r²SCAN predicts that rhombohedral InRh2Fe (R-3m, no. 166) (ε_biax = +2% in the (0001) plane) (remark: not the ground state) has an a-axis lattice constant of 4.472 Å, a c-axis lattice parameter of 10.61 Å, a density ρ of 10.21 g/cm³, a mean nearest-neighbour (NN) spacing of 2.646 Å, a shortest In–neighbor distance in the first coordination shell of 2.665 Å and a maximum distance from In to its first-shell neighbors of 2.725 Å.

r²SCAN gives half-Heusler RhScTe an a-axis lattice constant of 6.276 Å, a density ρ of 7.400 g/cm³, a mean nearest-neighbour (NN) spacing of 2.718 Å and a mean nearest-neighbour (NN) distance of tellurium for a coordination number of 4 of 2.718 Å.

r²SCAN gives hexagonal TlYSSe (P-6m2, no. 187) an a-axis lattice constant of 4.083 Å, a c-axis lattice parameter of 15.31 Å, a density ρ of 6.077 g/cm³, a mean nearest-neighbour (NN) spacing of 2.922 Å, a shortest Tl–neighbor distance in the first coordination shell of 3.262 Å and a maximum distance from Tl to its first-shell neighbors of 3.307 Å.

r2SCAN+D3(BJ) predicts that BiIn2SbTe6 (Pm) has an a-axis lattice constant of 7.434 Å, a b of 4.300 Å, a c-axis lattice parameter of 10.53 Å, a density ρ of 6.740 g/cm³, a mean nearest-neighbour (NN) spacing of 2.964 Å and an interaxial angle β in the conventional cell of 103.8 deg.

r²SCAN gives L12 Pd3Au (Pm-3m) an a-axis lattice constant of 3.962 Å, a density ρ of 13.78 g/cm³, a mean nearest-neighbour (NN) spacing of 2.802 Å and a min. NN distance for Au of 2.802 Å.

r²SCAN gives tetragonal TiBaN2 (I-42d, no. 122) (under 10 GPa pressure) an a-axis lattice constant of 5.712 Å, a c-axis lattice parameter of 7.655 Å, a density ρ of 5.670 g/cm³, a mean nearest-neighbour (NN) spacing of 2.091 Å, a shortest Ti–neighbor distance in the first coordination shell of 1.892 Å and a maximum distance from Ti to its first-shell neighbors of 1.892 Å.

Measurements on As2Se3 (C2/m) find a = 13.37, b = 3.73, c = 9.31 Å (powder, diffraction, on the paper's own axes). Measurements on unstrained As2Se3 (amorphous) find a density of 4.55 g/cm³. r2SCAN+D3(BJ) predicts that monoclinic As2Se3 (arsenic(III) selenide) (C2/m, no. 12) (-3% uniaxial strain parallel to [100]) has an a-axis lattice constant of 13.22 Å, a b of 3.739 Å, a c-axis lattice parameter of 9.531 Å, a density ρ of 5.474 g/cm³, a mean nearest-neighbour (NN) spacing of 2.484 Å and a shortest As–neighbor distance in the first coordination shell of 2.414 Å.

r²SCAN gives Ge3Si (Pmma) (-1.5% biaxial strain in the (010) plane) an a-axis lattice constant of 3.910 Å, a b of 3.997 Å, a c-axis lattice parameter of 11.02 Å, a density ρ of 4.743 g/cm³, a mean nearest-neighbour (NN) spacing of 2.395 Å and a shortest Si–neighbor distance in the first coordination shell of 2.382 Å.

Experiment gives KNO3 (R3m) a = 5.47, c = 8.992 Å (298 K, diffraction). Experiment gives KNO3 (niter, orthorhombic, Pnma) a density of 2.1 g/cm³. GGA-PBEsol predicts that γ-nitrate of potash has an a-axis lattice constant of 5.429 Å, a c-axis lattice parameter of 9.017 Å, a density ρ of 2.188 g/cm³ and a mean nearest-neighbour (NN) spacing of 1.567 Å.

r2SCAN+D3(BJ) gives ZrTa3Si4Te4 (I4mm) an a-axis lattice constant of 5.019 Å, a c-axis lattice parameter of 20.21 Å, a density ρ of 8.199 g/cm³, a mean nearest-neighbour (NN) spacing of 2.679 Å and a mean nearest-neighbour (NN) distance of silicon for a coordination number of 8 of 2.586 Å.

Experimentally, IrSbAs (P21/c) has a density of 11.04 g/cm³ (arsenopyrite, 298 K). r²SCAN gives IrSbAs (P21/c) an a-axis lattice constant of 6.384 Å, a b of 6.345 Å, a c-axis lattice parameter of 6.443 Å, a density ρ of 10.80 g/cm³, a mean nearest-neighbour (NN) spacing of 2.527 Å and an interaxial angle β in the conventional cell of 113.6 deg.

r2SCAN+rVV10 predicts that trigonal Zr3SSeTe4 (P3m1, no. 156) (ε_biax = -1% in the (0001) plane) has an a-axis lattice constant of 3.859 Å, a c-axis lattice parameter of 19.77 Å, a density ρ of 5.827 g/cm³, a mean nearest-neighbour (NN) spacing of 2.776 Å, a shortest S–neighbor distance in the first coordination shell of 2.568 Å and a maximum distance from S to its first-shell neighbors of 2.568 Å.

r²SCAN predicts that YLuVAsO8 (I-4m2) has an a-axis lattice constant of 7.045 Å, a c-axis lattice parameter of 6.256 Å, a density ρ of 5.538 g/cm³ and a mean nearest-neighbour (NN) spacing of 1.793 Å.

r²SCAN predicts that ZrIr2Zn (P4/mmm) has an a-axis lattice constant of 4.170 Å, a c-axis lattice parameter of 3.566 Å, a density ρ of 14.49 g/cm³ and a mean nearest-neighbour (NN) spacing of 2.744 Å.

r²SCAN predicts that orthorhombic AlNiPtCo2Si (I212121, no. 24) has an a-axis lattice constant of 5.408 Å, a b of 5.476 Å, a c-axis lattice parameter of 10.81 Å, a density ρ of 8.851 g/cm³, a mean nearest-neighbour (NN) spacing of 2.313 Å and a shortest Al–neighbor distance in the first coordination shell of 2.342 Å.

HSE gives rhombohedral ordered In0.2Ga0.8P0.2As0.8 (R3m, no. 160) (ε_biax = -0.75% in the (0001) plane) an a-axis lattice constant of 4.014 Å, a c-axis lattice parameter of 49.91 Å, a density ρ of 5.182 g/cm³, a mean nearest-neighbour (NN) spacing of 2.445 Å, a shortest P–neighbor distance in the first coordination shell of 2.371 Å and a maximum distance from P to its first-shell neighbors of 2.431 Å.